Task: estimate the HSE06 hybrid DFT result for Ba9CN10Nb2O in P-1, #2.
Answer: theoretical band gap 2.75 eV

Q: What does r2SCAN meta-GGA give for scheelite DyO4V (remark: 4f moments left out)?
A: The magnetic moment is 0.00 μB/atom.

Task: estimate the DFT (PBEsol) result for AlBiCdTe in R3m, #160.
Answer: formation energy -0.14 eV/atom

Q: What does r2SCAN meta-GGA give for Ga2Ho3Ni6 in Im-3m, #229?
A: The formation energy is -0.57 eV/atom.

Task: estimate the r2SCAN meta-GGA result for CaLi4Zn2 in Cmmm, #65.
Answer: shear modulus 12 GPa and Young's modulus 30 GPa

Task: estimate the HSE06 hybrid DFT result for Ca2N2Zn in I4/mmm, #139.
Answer: formation energy -0.67 eV/atom
Experimentally, Ca2N2Zn (I4/mmm) has a formation enthalpy of -378.9 kJ/mol (powder, high-temperature oxide melt drop solution calorimetry).

Task: estimate the r2SCAN+rVV10 result for CdGePo4Tl2 in I-42m, #121.
Answer: magnetic moment 0.00 μB/atom

Task: estimate the r2SCAN meta-GGA result for Sc3Ni3Al in Cmcm.
Answer: product of λ and the phonons' mean square energy in r2SCAN 129 meV² and logarithmic mean energy of the phonons that couple 17.5 meV

Q: What does DFT (PBEsol) give for AlB2-type B2Ta (compare: mixture)?
A: The volume in PBEsol is 9.03 Å³ per atom and the formation energy in PBEsol is -0.716 eV per atom.
When it is measured, the volume is 8.81 Å³/atom (diffraction) and the formation enthalpy is -188.7 kJ/mol (298 K, fluorine bomb calorimetry).

Task: estimate the DFT (PBEsol) result for IrNi3Y2 in R-3m, #166.
Answer: magnetic moment 0.00 μB/atom

Q: What does r2SCAN meta-GGA give for the (10-17) surface plane of HfN4Sc4 in R-3m, #166?
A: The work function is 2.63 eV.

Q: What does HSE06 hybrid DFT give for O5Sc2Zr in Pnma, #62?
A: The theoretical least direct gap is 4.40 eV.

Q: What does r2SCAN+rVV10 give for Li5YS4 in Immm?
A: The magnetic moment is 0.00 μB/atom.

Q: What does r2SCAN meta-GGA give for GaO6Sm3 in Cmc21, #36?
A: The static dielectric constant is 13.9.

Task: estimate the r2SCAN meta-GGA result for FeGa2O4 in Imma, #74.
Answer: shear modulus 73 GPa and Young's modulus 195 GPa

Task: estimate the HSE06+D3 result for GaS3Sb in Cmc21, #36.
Answer: formation energy -0.43 eV/atom

Q: What does r2SCAN, from the optical spectrum give for Fe3CoB4 in Pm?
A: The plasma energy of the free electrons is 2.02 eV.

Task: estimate the first-order quasi-harmonic phonons in HSE06 (with r2SCAN's k-mesh correction) result for NdAsO4 in P21/c.
Answer: volume at 300 K with vibrations by HSE06 13.48 Å³ per atom and share of the positive part of the expansion at 300 K that modes with a negative Grüneisen parameter cancel, by HSE06 1 %

Q: What does r2SCAN meta-GGA give for GeIn4Sb2Te in I-42m, #121?
A: The formation energy is -0.25 eV/atom.

Q: What does r2SCAN meta-GGA give for AsC2Hf3 in P63/mmc, #194 (wavelength: 550, thickness: 10)?
A: The least plasma energy over polarisations is 2.13 eV, the ratio of the second-greatest to the greatest of the three principal plasma energies is 1, the reflectance at 550 nm is 58 %, the plasmonic quality −ε1/ε2 at 550 nm is 0.14, the lightness L* is 79 and the redness a* is -5.

Q: What does r2SCAN meta-GGA give for Ba2IrO3 in Immm, #71?
A: The density is 8.15 g/cm³, the energy above competing phases is 61 meV/atom, the cohesive energy is 5.39 eV/atom and the states at Fermi level is 0.07 per eV per atom.

Q: What does r2SCAN+U with independent particles and r2SCAN+U's gap give for ferberite (FeWO4) in P2/c?
A: The spread of the onset of absorption between polarisations is 0.13 eV, the electronic permittivity by independent particles is 5.61, the absorption coefficient at 589 nm is 1.28 per μm and the limiting solar efficiency of a film 30 nm thick is 3.9 %.

Task: estimate the PBEsol, with independent particles result for Co13Pt3 in P-6m2, #187 (gap: HSE06, wavelength: 365, period: 100, width: 30, height: 150).
Answer: film's refractive index n at 365 nm 1.62 and film's extinction coefficient k at 365 nm 3.44

Task: estimate the r2SCAN meta-GGA result for the (1 0 0) surface plane of rock-salt NTh.
Answer: surface energy 1.25 J/m2